Calculated properties

calcium cobalt arsenide CaCo2As2 (space group No. 129)
functional: HISS
density of states within about 0.2 eV of the Fermi level: 0.363 states/eV per atom
spin polarisation near the Fermi level: -2.97 %
largest spin moment on one atom: 1.356 μB
measured: CaCo2As2 (I4/mmm): ordered moment 0.37 μB (for Co, 10 K, saturation magnetisation)

AgCaSe4SrY (space group No. 10)
functional: DFT-r2SCAN
electron effective mass: 0.45 m_e

HfTiNbN3 (space group P3m1), (11-20) surface, 9.3 Å film
functional: DFT-PBEsol
density of states within about 0.2 eV of the Fermi level: 0.477 states/eV per atom

HgSTeZn (space group No. 3), point defect Sb_Te (next to 1 Hg and 3 Zn), 16.7% Sb
functional: HSE06+D3(BJ)
computed widest gap near the Fermi level: 1.081 eV
computed gap between filled and empty levels: 0.000 eV

Sr4Cu4SOSe2F4 (space group I4mm)
functional: DFT-PBEsol
volume: 16 Å³/atom

Mo2Se5Ta2Te3 (space group No. 156), neutral point defect Ta_Mo (next to 6 Se), 36-atom cell
functional: mBEEF
density of states within about 0.4 eV of the Fermi level: 0.368 states/eV per atom
spin polarisation near the Fermi level: -2.20 %
largest spin moment on one atom: 0.512 μB

intermetallic Cr3Pt2Au3 (space group No. 65)
functional: DFT-r2SCAN
remark: not the ground state
mean distance from Au to its 12 nearest neighbours: 2.839 Å

intermetallic Nb3Au2 (space group No. 139), point defect La_Nb (next to 5 Au and 9 Nb), 1 in 15
functional: DFT-HSE06
substitution energy: 1.5 eV

Ge2Si5Sn5 (space group No. 156), neutral point defect V_Si (site 3 of 5), 36-atom cell, from the pure elements
functional: PET-OMat-S (machine-learned potential)
formation energy: 1.6 eV

lutetium platinum phosphide LuPtP (space group No. 187)
functional: DFT (LDA)
density of states within about 0.2 eV of the Fermi level: 0.368 states/eV per atom
mean Fermi velocity: 5.911 10⁵ m/s

titanium gallium nitride Ti2GaN (space group No. 160)
functional: DFT-PBEsol
volume: 13 Å³/atom

cobalt nickel silicide CoNiSi2 (space group No. 4)
functional: DFT-r2SCAN
formation energy: -0.5 eV/atom

Pt7Ni2 (space group P-31m)
functional: EAM (force field)
elastic constant C44: 63.69 GPa
Poisson's ratio (Hill average): 0.377
longitudinal speed of sound in a polycrystal: 4.281 km/s
transverse speed of sound in a polycrystal: 1.901 km/s
elastic Debye temperature: 264.6 K

CaLaPdAu (space group F-43m), (110) surface, 12.7 Å film
functional: HSEsol+SOC
work function: 2.8 eV

Sc6BiSe3 (space group P21/m), (010) surface, 3.8 Å film
functional: DFT-PBEsol
mean distance to the nearest neighbour: 2.659 Å
distance between the film's outermost nuclei: 3.701 Å
shortest distance between two atoms: 2.596 Å

AlClO (space group No. 29), sheet, 2 layers
functional: r2SCAN+D3(BJ)
electron affinity: 3.5 eV

titanium molybdenum germanide TiMo3Ge8 (space group No. 6)
functional: DFT-PBEsol
density of states within about 0.4 eV of the Fermi level: 0.413 states/eV per atom
energy of mixing from TiGe2 and MoGe2 in the Pnma structure: 28.09 meV/atom

ZrS2, (001) film, about 13 Å thick
functional: DFT-PBEsol
ionization potential: 5.8 eV

GeSbV (space group No. 129), (100) face, 7.2 Å film
functional: DFT-PBEsol
density of states within about 0.2 eV of the Fermi level: 0.659 states/eV per atom
spin polarisation near the Fermi level: -6.82 %
largest spin moment on one atom: 1.484 μB

lanthanum yttrium tin nitride La4Y2Sn3N2 (space group No. 44)
functional: DFT-r2SCAN
mean distance from Y to its nearest neighbour: 2.349 Å

ScFe4Ga (space group F-43m), W substituting for Sc, 1 in 4
functional: DFT-PBEsol
density of states within about 0.4 eV of the Fermi level: 0.829 states/eV per atom
spin polarisation near the Fermi level: -4.95 %
net spin moment of the cell: 23.19 μB
largest spin moment on one atom: 1.734 μB

Ni2PtF8, (001) film, about 8 Å thick (on the ordered crystal's own axes), with H for the outermost F
functional: DFT-HSE06
ionization potential: 7.9 eV

AsP2Sc4Se (space group No. 123)
functional: MS1
computed band gap: 0.0 eV

rhombohedral As2Te3, point defect Be_Te (6-fold site), 1 in 21
functional: HSE06+D3(BJ)
remark: doubtful: it includes the strain energy of another functional's geometry
substitution energy: 2.6 eV